Calculated properties

PBEsol+D3 run on kesterite-type MgCu2SnSe4 finished: volume per atom = 22.9 Å3/atom
r2SCAN run on CaF2 (space group P-62m) finished: volume per atom = 12.1 Å3/atom [experiment: CaF2 (Fm-3m): volume = 13.59 Å³/atom (diffraction)]
PBEsol run on Ruddlesden-Popper Ba2ZrO4 (space group I4/mmm), -3% biaxial strain in the (001) plane finished: volume per atom = 15.9 Å3/atom [experiment: unstrained Ba2ZrO4 (I4/mmm): volume = 17.16 Å³/atom (diffraction)]
PET-OMat-S (machine-learned potential) run on Cu4SnPbSe6 (space group Cm, #8) finished: volume per atom = 24.5 Å3/atom
PET-OMAD-S (machine-learned potential) run on Hg4ZnS5 (space group I-4m2, #119) finished: volume per atom = 24.0 Å3/atom
r²SCAN+D3(BJ)-ATM run on NbRuSi (space group I4mm) finished: volume per atom = 14.3 Å3/atom
r2SCAN run on FrCs2K3Br6 (space group C2/m, #12) finished: volume per atom = 42.6 Å3/atom
PET-OMat-S+D3(BJ) (machine-learned potential) run on Rb2HgO2 (space group I4/mmm, #139), (110) biaxial strain, ε = -2% finished: volume per atom = 24.1 Å3/atom [experiment: unstrained Rb2HgO2 (I4/mmm): volume = 24.20 Å³/atom (diffraction)]
r2SCAN run on GaAl3As2PSb (space group Cm) finished: volume per atom = 23.7 Å3/atom
PBEsol run on AgCuHgSnS4 (space group I-4) finished: volume per atom = 22.3 Å3/atom
PBEsol run on Rb2VCl3F (space group Immm, #71) (remark: not the ground state) finished: volume per atom = 24.2 Å3/atom
HSE03 run on MgSc2Ga (space group Fm-3m) finished: volume per atom = 20.3 Å3/atom
r²SCAN+D3(BJ)-ATM+SOC run on ZnTeO4 (space group P2/c, #13), (010) biaxial strain, ε = +3.6% finished: volume per atom = 11.5 Å3/atom
r²SCAN+SOC run on W2IrCuAl2 (space group F222, #22) finished: volume per atom = 14.9 Å3/atom
PET-OMAD-S (machine-learned potential) run on SrSn4Se2S3 (space group Imm2, #44) finished: volume per atom = 25.5 Å3/atom
r2SCAN run on Cu2POF5 (space group Imm2, #44) (remark: doubtful: it relaxed to a cell whose proportions differ from the given one's by over 8%) finished: volume per atom = 13.7 Å3/atom
PBEsol run on platinum manganese (space group Pmma, #51) finished: volume per atom = 14.3 Å3/atom [experiment: MnPt (P4/mmm): volume = 13.79 Å³/atom (diffraction)]
SevenNet-0 (machine-learned potential) run on VPdPt2 (space group P4/mmm, #123) finished: volume per atom = 15.0 Å3/atom
PET-OMAD-S (machine-learned potential) run on Sr2TlInCl2Br4 (space group Pm, #6) finished: volume per atom = 33.0 Å3/atom
MACE-MPA-0 (machine-learned potential) run on WSi3C4 (space group Amm2, #38), (001) biaxial strain, ε = -4.5% finished: volume per atom = 10.7 Å3/atom
r²SCAN-L run on CsMgN3O6 (space group R3) finished: volume per atom = 13.4 Å3/atom
r²SCAN+D3(BJ) run on BTe (space group P-3m1, #164) finished: volume per atom = 21.0 Å3/atom
r²SCAN+D3(BJ) run on GeSSe (space group Pmn21, #31) finished: volume per atom = 21.3 Å3/atom
PET-MAD-S 1.6 (machine-learned potential) run on Ba3SrGa4Si4 (space group P-6m2, #187), -0.75% axial strain in the [0001] direction finished: volume per atom = 25.6 Å3/atom